| Formula | Symmetry | System | Functional | Work function [eV] | experiment |
|---|---|---|---|---|---|
| LaVGe3 | P63/mmc | (11-20) surface | r2SCAN+rVV10 | 4.38 | - |
| GaS$_3$Zr$_3$(001) surface | P2$_1$/m | - | r2SCAN | 4.41 | - |
| GaPt$_3$(102) surface | P4/mbm | - | r2SCAN | 4.99 | - |
| hexagonal Sb2Te | P-3m1 | (01-11) surface | vdW-DF3-opt2 | 4.46 | - |
| Al$_3$Cu$_5$(110) surface | Cmmm | - | r2SCAN | 4.63 | - |
| Cu5Ge2Se7 | C2 | (20-1) surface | r2SCAN | 5.22 | - |
| Dy2Ir2Sn | C2/c | (11-1) surface | r2SCAN | 3.59 | - |
| Ni$_2$Sn$_2$Th(100) surface | P4/nmm | no spin | r2SCAN | 4.16 | - |
| eta2-AlCu(20$\bar{1}$) surface | - | - | r2SCAN | 4.25 | - |
| CdNSc$_3$(110) surface | Pm$\bar{3}$m | - | r2SCAN | 2.69 | - |
| Pd$_5$ScSn(113) surface | P4/mmm | - | r2SCAN | 4.54 | - |
| Au$_2$Lu$_2$Sn(100) surface | P4/mbm | - | r2SCAN | 4.31 | - |
| B$_2$Ru$_3$Th(30$\bar{3}$1) surface | P6/mmm | - | r2SCAN | 3.84 | - |
| Dy2Rh6B | Fm-3m | (110) surface | r2SCAN | 4.03 | - |
| cherepanovite (AsRh) | - | (011) slab | r2SCAN+rVV10 | 4.94 | - |
| GaPd$_4$Si(120) surface | Pmc2$_1$ | - | r2SCAN | 4.65 | - |
| Ba$_5$Cr$_5$O$_{14}$(10$\bar{1}$0) surface | P$\bar{3}$m1 | - | r2SCAN | 3.32 | - |
| Zr5RuSb2 | Pbcn | (100) surface | PBEsol | 3.94 | - |
| Ag$_5$Pd$_6$Sn(12$\bar{2}$) surface | P2/m | - | RPBE | 4.46 | - |
| BiInSr(102) surface | Pnma | - | r2SCAN+rVV10 | 3.60 | - |
| hcp Re(0001) surface | - | - | r2SCAN | 4.98 | work function 5.15 eV ((0001) face) |
| CaIrSi$_2$(110) surface | Cmcm | - | r2SCAN | 3.02 | - |
| Bi3InTe4 | R-3m | (0001) surface | r2SCAN+rVV10 | 4.80 | - |
| NSb$_2$Zr$_6$(112) surface | C2/m | - | r2SCAN | 3.89 | - |
| CeAl2Ge2 | P-3m1 | (10-13)-oriented surface | r2SCAN+rVV10 | 4.05 | - |
| BiPdTe(201) surface | P2$_1$3 | - | r2SCAN+rVV10 | 4.63 | - |
| AlSc$_2$Si$_2$(100) surface | P4/mbm | - | r2SCAN | 4.26 | - |
| IrTi$_5$(131) surface | Cmmm | - | r2SCAN | 4.15 | - |
| Al$_2$BaGe$_2$(10$\bar{1}$2) surface | P$\bar{3}$m1 | - | r2SCAN | 2.69 | - |
| Al$_5$Si(131) surface | Cmmm | - | r2SCAN | 4.16 | - |
| Al$_2$CeGa$_2$(001) surface | I4/mmm | - | r2SCAN | 2.82 | - |
| BPd$_6$(001) surface | C2/c | - | r2SCAN | 5.01 | - |